Simulation summary

Crystal, Space group, Case, measured, Method, Remark, Result
1T-SnSe2, P-3m1, +1.5% uniaxial strain along [11-20], unstrained SnSe2 (P-3m1): volume 25.74 Å³/atom (diffraction), PBE+D3(BJ), -, V/N 25.7 A^3/atom
CoCO3, R-3c, -, -, DFT (PBE), -, largest local spin magnetic moment μ_spin 2.488 Bohr magnetons
Ge2As2Te5, P-3m1, uniaxial [11-20] strain of +3%, -, GLLB-SC, -, me* 0.11 mₑ
VPtSi, F-43m, -, -, rSCAN, -, net spin moment 0.33 μB per atom
orthorhombic LaInO3, -, (001) plane strained biaxially by -1%, -, DFT (PBE), -, calculated minimum direct energy gap 2.786 eV
LiNaIn2Se4, I-4, -, -, DFT (PBEsol), -, me* 0.21 mₑ
LaYCuS4, I4mm, at 15 GPa, -, DFT (PBEsol), -, V/N 17.4 A^3/atom
Pb5C4Ge, P3m1, at 3 GPa, -, DFT (PBEsol), -, density of electronic states g(E) within roughly 0.2 eV on either side of the Fermi level 0.230 states/eV per atom
Li2ZrWO6, R3, -1.5% biaxial strain in the (0001) plane, -, HSE06@PBE, -, calculated minimum direct energy gap 5.125 eV
LiAu3, I4/mmm, "(001) biaxial strain, ε∥ = +2.25%, ε⊥ = 0", -, DFT (PBE), -, avg. NN distance rNN 2.898 Å; smallest first-neighbour distance of gold 2.898 Å; longest Au bond length in the first coordination shell 2.932 Å
ordered Mg0.5Zn0.5Se, P3m1, -, -, DFT (PBE), -, bulk modulus K 50 GPa
ZrWS2, Pmm2, -3% uniaxial strain along [010], -, DFT (PBE), doubtful, energy difference ΔE with respect to the unstrained lattice 11.48 meV per atom
antiferrodistortive SrTiO3, -, -, "band gap 3.25 eV (perovskite, single crystal, 8 K, time-gated photoluminescence)", SCAN, -, calculated band gap 2.23 eV
ilmenite-type MgGeO3, -, keeping the MgCoO3 lattice, "unstrained MgGeO3 (Pbca): optical gap 5.68 eV (polycrystal, 295 K, diffuse reflectance)", hybrid DFT (HSE06), -, calculated band gap 5.92 eV
WMoS2Se2, P3m1, (0001) plane strained biaxially by +1%, -, GFN1-xTB (tight binding), -, V/N 18.6 A^3/atom
AlBN2, P-4m2, (001) plane strained biaxially by -2.4%, -, DFT-LDA, doubtful, hole eff. mass (directional harmonic avg.) 0.838 mₑ